## rhombohedral Rb₂KCu₃As₂ (space group R3̄m, no. 166)
DFT (r2SCAN) results
volume per atom: 26.6 Å³/atom

## K2NbRuO6 (space group Fm-3m)
DFT-PBEsol results
volume per atom: 12.0 Å³/atom

## cubic Ti₃GaC (space group Pm3̄m, no. 221), ε_biax = -1.5% in the (001) plane
hybrid DFT (HSE06) results
volume per atom: 13.7 Å³/atom

## monoclinic Al₂Ti₂O₇ (space group C2/c, no. 15), under 3 GPa
rigid-ion Morse (force field) results
volume per atom: 11.7 Å³/atom

## C12H16NiO2S8 (space group P-1), at 2 GPa
r²SCAN+D3(BJ) results
volume per atom: 10.7 Å³/atom
lab value: C12H16NiO2S8 (P-1) at ambient pressure: volume 12.35 Å³/atom (150 K, diffraction)

## orthorhombic GaAlTe₃ (space group Cmc2₁, no. 36)
rev-vdW-DF2 results
volume per atom: 29.5 Å³/atom

## monoclinic C₈H₅NiS₅ (space group P2₁, no. 4), under 1.5 GPa
rVV10 results
volume per atom: 12.8 Å³/atom
lab value: C8H5NiS5 (P21) at ambient pressure: volume 14.36 Å³/atom (293 K, diffraction)

## trigonal BaMgCu₂P₂ (space group P3̄m1, no. 164), ε_biax = -3% in the (101̄0) plane
SevenNet-0 (machine-learned potential) results
volume per atom: 18.7 Å³/atom

## trigonal NiTi (space group P31m, no. 157), under 4 GPa
PET-OMat-S (machine-learned potential) results
volume per atom: 13.2 Å³/atom
lab value: NiTi (P21/m) at ambient pressure: volume 13.70 Å³/atom (diffraction)

## tetragonal Zr₂WAl₂ (space group P4/mbm, no. 127)
hybrid DFT (HSE06) results
volume per atom: 18.4 Å³/atom

## CsBr3 (space group R-3m)
DFT-PBEsol results
volume per atom: 56.7 Å³/atom

## cubic Mn₂₃C₆ (space group Fm3̄m, no. 225), under 1.5 GPa
DFT (r2SCAN) results
remark: doubtful
volume per atom: 9.9 Å³/atom
lab value: Mn23C6 (Fm-3m) at ambient pressure: volume 10.25 Å³/atom (298 K, diffraction)